Simulation summary

Task: estimate the PBEsol result for hexagonal ScZn3 (0001) (space group P63/mmc, hexagonal) (film thickness 6.5 Å).
Answer: mean nearest-neighbour distance 2.697 Å, film thickness (nucleus to nucleus) 4.555 Å and smallest interatomic separation 2.646 Å

Task: estimate the PBE+D3(BJ) result for a tin-on-bismuth substitution (next to 4 Se and 2 Te) in triclinic BiSbSeTe2 (space group P1, triclinic) (substituted fraction x = 1/6).
Answer: unit-cell parameter a 4.228 Å, b-axis length 7.289 Å, cell parameter along the c axis 10.21 Å, mean dopant-site bond length (CN = 6) 2.992 Å and volumetric strain based on volume per atom -1.192 %

Q: What does PBE give for Li8SiGeO8 (space group Amm2)?
A: The VRH shear modulus G is 52.64 GPa, the Young's modulus (Voigt–Reuss–Hill average) is 131.5 GPa, the highest Γ-point phonon frequency of the simulation cell is 876.5 cm-1, the alloy formation enthalpy from the Cmcm parent compounds Li4GeO4 and Li4SiO4 is 1.629 meV atom⁻¹, the ν_VRH is 0.249 and the polycrystalline longitudinal sound velocity is 7.568 km/s.

Q: What does PBEsol give for NiCuAl (space group P3m1)?
A: The density of states N(E) averaged over approximately EF ± 0.2 eV is 0.540 states/eV per atom and the avg. Fermi velocity vF is 4.878 10⁵ m/s.

Q: What does r²SCAN+rVV10 give for the (100) surface of ThOSe (space group P4/nmm) (10.0 Å film)?
A: The electron affinity χ is 2.7 eV.

Task: estimate the PBE result for the (11-20) surface of AuCuSn2 (space group P-3m1) (6.5 Å film).
Answer: mean nearest-neighbour distance 2.692 Å, film thickness (nucleus to nucleus) 4.304 Å and smallest interatomic separation 2.648 Å

Task: estimate the PBE result for CoTiO3 (space group R-3).
Answer: unit-cell parameter a 5.063 Å, cell parameter along the c axis 14.00 Å, ρ 4.963 g/cc, mean nearest-neighbour distance 1.917 Å and smallest interatomic separation 1.885 Å
In the lab, it shows a = 5.066, c = 13.918 Å (ilmenite type, 298 K, X-ray diffraction) and a density of 5 g/cm³.

Q: What does TPSS give for cubic Hf4C3N (space group Pm-3m, cubic)?
A: The density of states N(E) averaged over approximately EF ± 0.4 eV is 0.192 states/eV per atom.

Q: What does MACE-MPA-0 (machine-learned potential) give for trigonal niobium disulphide (NbS2) (space group P-3m1, trigonal) (remark: doubtful: it includes the strain energy of another functional's geometry)?
A: The formation energy per atom is -0.9 eV per atom.
Experiment gives NbS2 (phase not stated) a formation enthalpy of -356 kJ/mol (298.15 K).

Task: estimate the PBE0@PBE result for a sheet of 1T-SnSe2 (space group P-3m1) (2 layers).
Answer: electron affinity χ 4.8 eV
In experiments on SnSe2 (P-3m1), the electron affinity is 5.18 eV (n-type).

Task: estimate the PBE result for monoclinic TaNO (0 0 1) (space group C2/m, monoclinic) (film thickness 19.2 Å).
Answer: calculated minimum direct band gap 1.904 eV
Experiment gives bulk TaNO (C2/m) a smallest direct gap of 2.59 eV (powder, optical).

Q: What does PBEsol give for hexagonal VMoN2 (space group P-6m2, hexagonal)?
A: The formation energy per atom is -0.9 eV per atom.

Task: estimate the PBE+D3 result for monoclinic CdHgZn2S4 (space group Cm, monoclinic).
Answer: electron effective mass m* 0.12 m₀

Q: What does vdW-DF-cx give for a boron-on-carbon substitution (next to 3 Si and 1 Sn) in monoclinic GeSiCSn (space group Pm, monoclinic) (B doping level: 8.33%)?
A: The density of states N(E) averaged over approximately EF ± 0.4 eV is 0.081 states/eV per atom.

Task: estimate the PBE result for tetragonal VMoCo2Si2 (space group P-4m2, tetragonal).
Answer: ρ 6.466 g/cc, mean nearest-neighbour distance 2.370 Å, average distance d_avg from V to the 4 nearest atoms 2.362 Å and average distance d_avg from Mo to the 4 nearest atoms 2.386 Å

Task: estimate the r²SCAN result for the (110) surface of ScAlN2 (space group P4/mmm) (4.3 Å film).
Answer: VBM depth below vacuum 3.6 eV

Q: What does PBE give for an indium-on-aluminum substitution (next to 1 Cu and 6 Pt) in rhombohedral Pt3CuAl4 (space group R3, rhombohedral) (substituted fraction x = 1/16)?
A: The density of states N(E) averaged over approximately EF ± 0.4 eV is 0.214 states/eV per atom.

Task: estimate the HSEsol result for a sheet of rhombohedral BiSbSe3 (space group R3m, rhombohedral) (2 ML).
Answer: calculated minimum direct band gap 0.798 eV

Q: What does LDA give for monoclinic HfSSe (space group C2/m, monoclinic)?
A: The hole effective mass (harmonic mean over directions) is 0.242 m₀.

Task: estimate the PBE result for trigonal Sr3HfTi2O9 (space group P-3m1, trigonal).
Answer: highest Γ-point phonon frequency of the simulation cell 825.5 cm-1 and hole effective mass (harmonic mean over directions) 1.240 m₀

Task: estimate the PBE result for a lead-on-hafnium substitution in AlB2-type hafnium diboride (Pb doping level: 25%).
Answer: density of states N(E) averaged over approximately EF ± 0.4 eV 0.153 states/eV per atom

Q: What does PET-OMat-S (machine-learned potential) give for marcasite lithium superoxide (0 0 1) (space group Pnnm, orthorhombic) (film thickness 6.6 Å)?
A: The surface energy is 0.3 J/m^2.

Q: What does PET-OMat-S (machine-learned potential) give for orthorhombic HfIrSi2 (1 0 0) (space group Pmn21, orthorhombic) (film thickness 4.0 Å)?
A: The surface energy is 1.5 J/m^2.

Q: What does r²SCAN+D3(BJ) give for monoclinic Bi2Sb4Se6Te3 (space group C2/m, monoclinic)?
A: The hole effective mass (harmonic mean over directions) is 0.312 m₀.

Q: What does PBEsol give for Tc substituting for Ru (site 1 of 2) in beta-RuP4 (space group P-1) (1 in 6)?
A: The unit-cell parameter a is 4.695 Å, the b-axis length is 7.153 Å, the cell parameter along the c axis is 7.496 Å, the mean dopant-site bond length (CN = 6) is 2.350 Å and the volumetric strain based on volume per atom is 0.330 %.

Task: estimate the PBE result for rutile-type ruthenium(IV) oxide (0 0 1) (film thickness 4.7 Å).
Answer: surface energy 2.0 J/m^2

Task: estimate the PET-OMat-S (machine-learned potential) result for monoclinic FeNiB2 (0 1 0) (space group P21/m, monoclinic) (film thickness 6.0 Å).
Answer: surface energy 2.8 J/m^2

Task: estimate the GFN1-xTB (tight binding) result for an arsenic-on-selenium substitution in a sheet of niobium diselenide (NbSe2) (with 12.5% arsenic and -0.75% equibiaxial strain in the sheet plane).
Answer: density of states N(E) averaged over approximately EF ± 0.4 eV 0.845 states/eV per atom

Q: What does PBE+D3(BJ) give for monoclinic InGaAlN3 (space group Cm, monoclinic)?
A: The electron effective mass m* is 0.16 m₀.

Q: What does PBE+D3(BJ) give for β-germanium(IV) nitride (0001) (film thickness 7.7 Å) (remark: doubtful: it includes the strain energy of another functional's geometry)?
A: The surface energy is 2.3 J/m^2.

Q: What does PBEsol give for monoclinic HfZr5N6 (space group P2/m, monoclinic)?
A: The unit-cell parameter a is 5.566 Å, the b-axis length is 3.212 Å and the cell parameter along the c axis is 7.872 Å.

Q: What does rSCAN give for a sheet of monoclinic Hf3Zr2S10 (space group C2/m, monoclinic) (1-layer)?
A: The electron affinity χ is 5.3 eV.